DFT results

gallium(III) antimonide(100) surface [I-4m2], 16.4 Å film / DFT (PBE) / electron work function: 4.16 eV [expt.: GaSb (F-43m): work function 4 eV (single crystal, (100) face, p-type)]
body-centered tetragonal indium metal(001) surface, 13.6 Å film / DFT (r2SCAN) (remark: doubtful) / electron work function: 4.12 eV [expt.: In (I4/mmm): work function 4.12 eV]
BiSb [P2/m], (001) surface, 12.8 Å film / PBE+D3(BJ) / electron work function: 3.95 eV
SnSTe [P3m1], sheet, 2 layers / rev-vdW-DF2 / electron work function: 5.72 eV